[the study of a defect in HSE06 (with r²SCAN+rVV10's lattice and size correction)] Mg3CdTe4 in P-4m2, Ti on Cd's site: depth of the defect donor level from the conduction band edge (HSE06 hybrid functional) = 1.69 eV, ionisation energy of the defect's deepest level with respect to the nearer band edge (HSE06) = 1.08 eV
[DD-RSH-CAM with spin-orbit coupling] Cs2Ag2ZrTe4 in C222: calculated band-gap energy = 2.40 eV
[r²SCANh] PdAu8Sc7S16 in C2/m: maximum local moment m_max = 0.42 Bohr magnetons, μ_0M = 0.00 T, energy of the lowest non-ferromagnetic order relative to the ferromagnetic state = -4 meV per magnetic atom
[r²SCAN+rVV10] ordered Mg0.2Zn0.8Te in P3m1, Li interstitial (Li_{i}) (remark: may include the filling of a band): Li binding energy (one added atom) = -0.51 eV, intercalation voltage for one added Li atom = -0.51 V
[r²SCAN] GaCr(BO3)2 in R-3: elongation of the Wulff shape = 1, equilibrium morphology flatness = 1.34, fraction of the Wulff shape covered by the predominant {hkl} family = 72 %, Wulff-shape surface energy Σγ_hkl A_hkl/ΣA_hkl = 1.138 J/m2, formation energy of a 5 nm nanoparticle = -2.350 eV atom⁻¹, degree of sphericity of the equilibrium crystal habit = 0.89
[r²SCAN] Tm2AlTe in Cmcm, neutral vacancy on the Al sublattice (VAl) (remark: 4f moments left out): total magnetic moment difference (cell with one vacancy minus perfect cell) = 0.00 Bohr magnetons
[HSE] CuGaTeS in Cc: calculated E_g^dir = 1.65 eV, bandgap calculated with spin–orbit coupling (SOC) = 1.57 eV, mass density = 5.30 g/cm3, formation energy ΔE_cp relative to the most competing phases = 39 meV atom⁻¹
[HSEsol] ordered AgMg2In0.125Ga0.875Te4 in I-42m: volume = 31.6 Å³/atom
[the study of a defect (r²SCAN, against HSE06's band edges)] ordered MgSn0.5Ge0.5N2 in Pmn2_1, interstitial Mg (Mg_{i}): ΔH_f of the defect at E_F = E_VBM + E_g/2 in its most favorable growth limit = 2.08 eV, interstitial formation energy at mid-gap (elemental reference) = 0.78 eV
[r²SCAN] ordered Sr0.2Ca0.8O in R-3m: incompressibility = 111 GPa
[r²SCAN] tribarium diarsenate in R-3m, neutral vacancy on the O sublattice (VO), O-rich: formation energy E_f = 2.99 eV
[r²SCAN] (110)-oriented Zn3Sb2O8 surface in C2/c: surface energy σ = 0.85 J/m2
[r²SCAN] NiNb3S6 in P6_322: incompressibility = 88 GPa
[r²SCAN] (10-12)-oriented Zr5Si3B surface in P6_3/mcm: surface energy σ = 1.96 J/m2
[r²SCAN+rVV10] BaCuGa3 in Cmcm: incompressibility = 62 GPa
[r²SCAN+rVV10] Sr2GeSe4 in P2_1/m: volume = 28.2 Å³/atom; vs experiment: Sr2GeSe4 (Ama2): volume = 28.70 Å³/atom (diffraction)
[RPBE] MnCo5Al4 in R-3m, (11-20) surface, slab: large: E_ad of H using RPBE = -0.73 eV, E_ad of S using RPBE = -2.12 eV, RPBE adsorption energy difference E_ads(H) − E_ads(S) = 1.39 eV
[HSE] ErBiO3 in Ibca (remark: 4f levels left out): calculated band-gap energy = 3.25 eV
[RPBE] (10-14)-oriented Sc2SbTe surface in R-3m, slab: large: E_ad of H using RPBE = 0.287 eV, RPBE adsorption energy of CO = -0.67 eV, E_ads(H) − E_ads(CO) (RPBE) = 0.95 eV
[optB86b-vdW] InGe7F32 in I-43m: volume = 15.8 Å³/atom
[r²SCAN] NaMgGa4 in Immm: formation energy = -0.16 eV atom⁻¹
[r²SCAN] (20-1)-oriented ZrCu3Si2 surface in C2/m: DFT-r2SCAN adsorption energy of atomic fluorine = -1.18 eV
[r²SCAN+rVV10] Zr10In3Sn3 in P-62m: mass density = 7.39 g/cm3, formation energy ΔE_cp relative to the most competing phases = 2 meV atom⁻¹, E_coh = 5.41 eV atom⁻¹, D(E_F) = 0.33 per eV per atom
[r²SCAN] Tm4Ni3Ga in Pmm2, (001) surface (remark: on the first side of (001), N next to Tm, H to Ni and Tm): DFT-r2SCAN reaction barrier for NH3 dissociation from the adsorbed molecular precursor = 0.60 eV, adsorption energy ΔE_ads of NH3 dissociated into neighboring fragments, calculated with r2SCAN = -2.18 eV, NH3 dissociation TS energy (r2SCAN) = -0.256 eV